BLYP predicts that Cr₂FeO₄ in Fd-3m, #227 has a volume of 10.9 Å³ per atom. Measurements on it find a volume of 10.50 Å³/atom (diffraction).
optB88-vdW predicts that cubic Rb₂TeI₆ has a volume of 43.7 Å³ per atom.
PBE+U predicts that double perovskite FeNaCs₂Cl₆ has a volume of 29.3 Å³ per atom. When FeNaCs2Cl6 (Fm-3m) is measured, the volume is 27.64 Å³/atom (300 K, diffraction).
RPBE gives C15 Pt₂La a volume of 20.7 Å³ per atom. In experiments on it, the volume is 19.58 Å³/atom (diffraction).
PET-OMATPES (a learned potential that was trained on r²SCAN), at its own relaxed structure and not DFT's gives rutile MnF₂ in P4₂/mnm, #136 a volume of 13.1 Å³ per atom. When it is measured, the volume is 13.10 Å³/atom (diffraction).
B3LYP predicts that anatase TiO₂ in I4₁/amd, #141 has a volume of 11.6 Å³ per atom. In experiments on it, the volume is 11.17 Å³/atom (diffraction).
DFT-PBEsol predicts that TlBiTe2 in R-3m has a volume of 33.8 Å³ per atom.
DFT (r2SCAN) predicts that RhCeAs in Pnma, #62 has a volume of 20.3 Å³ per atom. When it is measured, the volume is 19.92 Å³/atom (diffraction).
RPBE gives zinc-blende ZnSe in F-43m, #216 a volume of 24.5 Å³ per atom. When it is measured, the volume is 22.55 Å³/atom (diffraction).
DFT-PBE predicts that NaMnF3 in Pnma has a volume of 13.2 Å³ per atom. In the lab, NaMnF3 (Pnma) shows a volume of 12.76 Å³/atom (diffraction).
BEEF-vdW gives InNaSe₂ in R-3m, #166 a volume of 25.2 Å³ per atom. Measurements on InNaSe2 (R-3m) find a volume of 23.79 Å³/atom (diffraction).
AM05 gives W₅B₂₁ in P6₃/m, #176 a volume of 8.4 Å³ per atom.
r²SCAN0 gives cryolite-type YK₃F₆ in P2₁/c, #14 a volume of 18.3 Å³ per atom.
PBE0 predicts that hematite (Fe₂O₃) has a volume of 10.0 Å³ per atom. When Fe2O3 (R-3c) is measured, the volume is 10.06 Å³/atom (diffraction).
MS2 gives Ag₂RbSbS₄ in P3₂21, #154 a volume of 26.8 Å³ per atom. In experiments on it, the volume is 26.49 Å³/atom (diffraction).
r²SCAN+D3 predicts that In₂BP₃O₁₂ in P6₃/m, #176 has a volume of 12.5 Å³ per atom. In experiments on it, the volume is 12.42 Å³/atom (293 K, diffraction).
revPBE gives Ba3MgSb2O9 in P63/mmc a volume of 15.2 Å³ per atom. When it is measured, the volume is 14.21 Å³/atom (diffraction).
vdW-DF3-opt2 predicts that hcp Ru in P63/mmc has a volume of 13.6 Å³ per atom. Measurements on Ru (P63/mmc) find a volume of 13.55 Å³/atom (diffraction).
PBE+D3 predicts that half-Heusler SnPtTi has a volume of 19.5 Å³ per atom. Experiment gives it a volume of 19.48 Å³/atom (diffraction).
BLYP predicts that delta-Y2S3 in P21/m has a volume of 25.2 Å³ per atom. Experiment gives it a volume of 23.57 Å³/atom (293 K, diffraction).
optB86b-vdW gives hexagonal InTbO₃ in P6₃cm, #185 a volume of 14.2 Å³ per atom. Experimentally, InTbO3 (P63cm) has a volume of 14.14 Å³/atom (273 K, diffraction).
r²SCAN+rVV10 predicts that SrHfO3 in Pnma has a volume of 13.5 Å³ per atom.
vdW-DF-cx gives SnVFe₂ in Fm-3m, #225 a volume of 13.1 Å³ per atom. When it is measured, the volume is 13.23 Å³/atom (diffraction).
revPBE+D3 predicts that Hf₃Ge₂ in P4/mbm, #127 has a volume of 18.3 Å³ per atom.
B3LYP gives SnBaS₂ in P2₁/c, #14 a volume of 32.4 Å³ per atom. In experiments on it, the volume is 28.57 Å³/atom (diffraction).
hybrid DFT (HSE06) gives ErFeO3 in Pnma a volume of 11.0 Å³ per atom. In experiments on it, the volume is 11.15 Å³/atom (diffraction).
B3LYP gives Be in P6₃/mmc, #194 a volume of 7.8 Å³ per atom. In experiments on Be (P63/mmc), the volume is 8.11 Å³/atom (diffraction).
LAK predicts that Heusler-type Mn₃Si has a volume of 13.9 Å³ per atom. In the lab, Mn3Si (Fm-3m) shows a volume of 11.71 Å³/atom (diffraction).
PBE+D3 predicts that BaHo2ZnO5 in Pnma has a volume of 13.7 Å³ per atom. As measured, it has a volume of 13.87 Å³/atom (diffraction).
hybrid DFT (HSE06) predicts that K₂B₄O₇ in P-1, #2 has a volume of 12.1 Å³ per atom. As measured, it has a volume of 11.92 Å³/atom (diffraction).
BLYP gives Al₂Li₃ in R-3m, #166 a volume of 16.6 Å³ per atom.
DFT (r2SCAN) gives K3B6O10Cl in R3m a volume of 13.0 Å³ per atom. Experimentally, it has a volume of 12.91 Å³/atom (293 K, diffraction).